Calculated properties

Within DFT-PBE, AlMn2B2 MAB phase (ε_[100] = -1.6%, uniaxial) is found to have a length of lattice vector a of 2.845 Å, a unit cell dimension b of 11.18 Å, a cell length c of 2.840 Å, a crystal density of 5.827 g/cc, a mean nearest-neighbour (NN) spacing of 2.000 Å and a minimum first-shell coordination distance d_min of B of 1.736 Å. As measured, AlMn2B2 (Cmmm) has a = 2.92, b = 11.061, c = 2.896 Å (powder XRD, on the paper's own axes).
Within PBEsol+D3(BJ), 6H-SiC [P63mc] (+1.5% biaxial strain in the (0001) plane) is found to have an electron effective mass of 0.43 m0. When unstrained SiC (6H, P63mc) is measured, the electron mass is 0.61 m_e.
B3 AlAs (ε_[001] = +4.5%, uniaxial) was studied in DFT-r2SCAN, where its calculated minimum direct energy gap equals 2.351 eV. In experiments on unstrained AlAs (F-43m), the smallest direct gap is 3.13 eV (Gamma-Gamma).
Within DFT (LDA), Zr2PbBaO6 [Pmm2, orthorhombic] (remark: without LO-TO splitting) is found to have an ω_max(Γ) of 729 cm-1.
Within HSE03, SnSiO4 [P2, monoclinic] (+2% biaxial (001) strain at constant perpendicular cell length) is found to have a calculated minimum direct energy gap of 4.289 eV.
Sn3N4 [P31c, trigonal] was studied in DFT-PBEsol, where its electron effective mass equals 0.09 m0.
Within HSE06@PBE, Al3GaN4 [Cm, monoclinic] (under biaxial strain of -1.5% in the (001) plane) is found to have a calculated band gap E_g of 5.00 eV. In the lab, Al3GaN4 (alloy, P63mc) shows a band gap of 5.2 eV (film, doped, 295 K, photoluminescence).
NaAuRe2O8 [I-4] was studied in SevenNet-0 (machine-learned potential), where its heat of formation equals -1.41 eV atom⁻¹.
MgTe [Fm-3m, cubic] was studied in WC (remark: doubtful: it includes the strain energy of another functional's geometry), where its E − E_WZ equals -5.75 meV/atom.
Within GLLB-SC, Pt3Ti3Ge2Si [P3m1, trigonal] (under biaxial strain of -1% in the (0001) plane) is found to have a calculated minimum direct energy gap of 1.949 eV.
Within r2SCAN+rVV10, MoSSe [P-3m1, trigonal] is found to have a single-crystal elastic constant C33 of 38.83 GPa, a single-crystal elastic constant C44 of 8.61 GPa and a Poisson's ratio (Hill) of 0.258.
Within DFT-PBE, ZrTi2VC4 [Pmmm] (-3.6% biaxial strain in the (001) plane, other dimensions held) is found to have a mean nearest-neighbour (NN) spacing of 2.100 Å, a minimum first-shell coordination distance d_min of Ti of 2.117 Å and a maximum first-shell bond length around titanium of 2.193 Å.
Within DFT-PBEsol, delafossite CuAlO2 [R-3m] is found to have a lowest ω_opt(Γ) (< 0 if imaginary) of 151.7 cm-1, an orientationally averaged electronic relative permittivity ε_r,∞ of 5.652, a direction-averaged n(0) of 2.377 and a birefringence Δn (n_e − n_o) of -0.347. When CuAlO2 (R-3m) is measured, the electronic permittivity is 5.1 (single crystal, in the basal plane, fit to refractive-index dispersion from interference fringes).
Within DFT-PBE, cubic ZnRbF3 (+1.5% biaxial (111) strain at constant perpendicular cell length) is found to have a calculated minimum direct energy gap of 4.608 eV.
InCu2ScO4 [P-3m1, trigonal] was studied in DFT-PBEsol (remark: without LO-TO splitting), where its ω_max(Γ) equals 731 cm-1.
MgHgS2 [P3m1, trigonal] (ε_[0001] = +1%, uniaxial) was studied in DFT-PBE, where its strain averaged over the two transverse directions equals -0.293 %.
Within DFT-PBE, Zr2TaNb2N5 [R3m] (-2.25% biaxial strain in the (0001) plane, other dimensions held) is found to have a density of electronic states g(E) within roughly 0.2 eV on either side of the Fermi level of 0.394 states/eV per atom.
Within TPSS, Cu5Pt [C2/m, monoclinic] (uniaxial ε_[001] = +1%, ε_⊥ = 0) is found to have a density of electronic states g(E) within roughly 0.2 eV on either side of the Fermi level of 0.320 states/eV per atom.
NiRu2Fe2 [I4mm, tetragonal] was studied in PET-OMat-S (machine-learned potential), where its single-crystal elastic constant C44 equals 73.96 GPa.
Within PBE+U, CrAgAs2O7 [C2, monoclinic] is found to have a heat of formation of -1.62 eV atom⁻¹.
An atomically thin sheet of CrAgP2Se6 was studied in DFT-HSE06, where its calculated band gap E_g equals 1.86 eV.
Within GFN1-xTB (tight binding), Al2PAs [R3m, rhombohedral] is found to have a single-crystal elastic constant C44 of 29.41 GPa, a Poisson's ratio (Hill) of 0.290, a hardness (Vickers, empirical estimate) of 5.070 GPa, a longitudinal sound velocity v_l (polycrystalline) of 6.056 km s⁻¹, a v_t (polycrystal) of 3.294 km s⁻¹ and a Debye temperature from elastic wave velocities of 393.8 K.
TaFePb2O6 [Fm-3m, cubic] was studied in SevenNet-l3i5 (machine-learned potential), where its average volume per atom equals 13.2 Å3/atom.
Within DFT-PBE, MoW2O9 [P4/mmm, tetragonal] (external pressure of 2.5 GPa) is found to have a length of lattice vector a of 3.816 Å, a cell length c of 11.45 Å, a crystal density of 6.054 g/cc, a mean nearest-neighbour (NN) spacing of 1.907 Å, a minimum first-shell coordination distance d_min of O of 1.902 Å and a maximum first-shell bond length around oxygen of 1.912 Å.